When WTaAg2 in Imm2 (at 6 GPa) is calculated with SevenNet-0 (machine-learned potential), the atomic volume is 16.6 A^3/atom.

When monoclinic MnSeTe in No. 14 (uniaxial strain ∥ [001]: +2.4%) is calculated with GGA-PBE, the net spin moment is 0.34 Bohr magnetons per atom.

We ran SevenNet-l3i5 (machine-learned potential) on SnCSi2Se8 in P3m1 and found that its atomic volume is 52.3 A^3/atom.

We ran r²SCAN on an ultrathin sheet of GeSe (under an in-plane biaxial strain of +1.5%) and found that its directionally averaged hole effective mass (harmonic mean) is 0.243 m₀.

We ran SevenNet-0 (machine-learned potential) on hexagonal Hf3Co3GeSi2 in No. 189 and found that its formation energy is -0.76 eV atom⁻¹.

We ran MACE-MPA-0 (machine-learned potential) on cubic intermetallic RbAu in No. 221 and found that its atomic volume is 36.5 A^3/atom. Measurements on RbAu (Pm-3m) find a volume of 34.64 Å³/atom (diffraction).

When A15 Mo3Sn in Pm-3n is calculated with r²SCAN, the density ρ is 10.18 g/cc, the ⟨dNN⟩ is 2.625 Å, the unit-cell parameter a is 5.099 Å and the average distance from the Mo site to its 14 nearest neighbors is 2.963 Å. Experiment gives it a = 5.09 Å (A15).

When FePdAs2Se2 in P21 (at 10 GPa) is calculated with GGA-PBEsol, the electron effective mass m* is 1.07 m₀.

When tetragonal cobalt nickel tin silicide CoNiSnSi in No. 99 is calculated with GGA-PBE, the Fermi-surface average of vF is 3.553 10⁵ m/s.

When BaSrTi2O6 in P4/mmm is calculated with SCAN, the electron effective mass m* is 0.62 m₀.

When L10 CoPd is calculated with GGA-PBEsol, the density of states within about 0.2 eV of the Fermi energy is 1.206 states/eV per atom, the Fermi-surface average of vF is 3.294 10⁵ m/s, the spin polarization near EF is -75.22 % and the largest on-site spin moment is 1.894 Bohr magnetons. Experiment gives Co0.5Pd0.5 (alloy, Fm-3m) an ordered moment of 1.97 μB (for Co, magnetic diffuse neutron scattering).

When tetragonal manganese nickel gallium nitride Mn2NiGaN in No. 123 ([001]–[100] shear strain: +3.6%) is calculated with GGA-PBEsol, the density of states within about 0.2 eV of the Fermi energy is 0.553 states/eV per atom, the spin polarization near EF is -0.03 %, the largest on-site spin moment is 1.608 Bohr magnetons, the strain-induced change in total energy is 2.772 meV per atom and the τ is 2.398 GPa.

We ran rev-vdW-DF2 on rhombohedral TaAsCl in No. 160 and found that its atomic volume is 19.9 A^3/atom.

We ran r2SCAN+rVV10 on cubic titanium germanide TiGe in No. 216 (lattice fixed to that of SnGe) and found that its calculated lowest direct band-gap energy E_dir is 0.581 eV.

When rock-salt PbTe in Fm-3m is calculated with LDA (remark: without LO-TO splitting), the ω_max(Γ) is 49 cm⁻¹. In experiments on PbTe (Fm-3m), the highest zone-centre phonon is 25.81 cm⁻¹ (rocksalt, single crystal, 100 K, inelastic neutron scattering).

When tetragonal ordered GaP0.4As0.6 in No. 119 is calculated with GGA-PBE, the atomic volume is 22.5 A^3/atom.

We ran PBE+U on Gd2Y6Rh5B12 in C2/m and found that its formation energy is -0.45 eV atom⁻¹.

We ran GGA-PBE on trigonal intermetallic AuPdSnBi in No. 156 and found that its density of states within about 0.2 eV of the Fermi energy is 0.443 states/eV per atom.

When LiTaO3 in R3 (R3 order with 61% unlike pairs) is calculated with MACE-MPA-0 (machine-learned potential), the atomic volume is 12.1 A^3/atom. Experimentally, LiTaO3 (R3c) has a volume of 10.56 Å³/atom (diffraction).

We ran GGA-PBEsol on monoclinic intermetallic Pd3Fe in No. 12 and found that its atomic volume is 14.0 A^3/atom.

When TaWCSi in R3m (-2% biaxial strain in the (0001) plane) is calculated with GGA-PBE, the calculated bandgap energy is 0.00 eV.

When trigonal scandium aluminum nitride Sc2AlN3 in No. 164 is calculated with WC, the calculated lowest direct band-gap energy E_dir is 1.254 eV.

We ran SevenNet-0 (machine-learned potential) on trigonal Al3P2As in No. 156 (uniaxial strain ∥ [0001]: +0.75%) and found that its lowest optical phonon frequency at Γ (imaginary shown as negative) is 84.33 cm⁻¹.

We ran GGA-PBEsol on cubic BaTiO3 in No. 221 (uniaxial strain ∥ [110]: +1%) and found that its atomic volume is 12.7 A^3/atom. In the lab, unstrained BaTiO3 (Pm-3m) shows a volume of 12.86 Å³/atom (diffraction).

We ran r²SCAN on orthorhombic Cd3SeTe2 in No. 21 (-4.5% equibiaxial strain in (100), other strain components zero) and found that its ⟨dNN⟩ is 2.697 Å, its distance from selenium to the closest atom in its first coordination shell is 2.638 Å and its maximum first-shell Se–neighbour separation r_max is 2.638 Å.

When Ga2SeS in R3m is calculated with PBE+D3(BJ), the lowest optical phonon frequency at Γ (imaginary shown as negative) is 63.30 cm⁻¹.

When L12 PtNi3 in No. 221 (lattice fixed to that of PtCu3) is calculated with PW91, the net spin moment is 0.60 Bohr magnetons per atom. In experiments on unstrained PtNi3 (Cu3Au type, Pm-3m), the saturation moment per atom is 0.415 μB (0 K, ordered state).

We ran LDA (VWN) on cubic cobalt nitride Co3N4 in No. 227 and found that its density of states within about 0.4 eV of the Fermi energy is 0.780 states/eV per atom.

We ran MACE-MPA-0 (machine-learned potential) on MnPtAs in P42/mmc and found that its formation energy is -0.22 eV atom⁻¹.

We ran GGA-PBEsol on tetragonal BaFCl in No. 129 and found that its εs is 8.9.

When trigonal titanium chromium nitride TiCrN2 in No. 156 (uniaxial strain ∥ [0001]: -0.75%) is calculated with PET-OMat-S (machine-learned potential), the atomic volume is 11.4 A^3/atom.

When orthorhombic cadmium tin oxide CdSnO3 in No. 62 is calculated with revTPSS (remark: doubtful: it includes the strain energy of another functional's geometry), the ΔE relative to R3m is -242.5 meV per atom.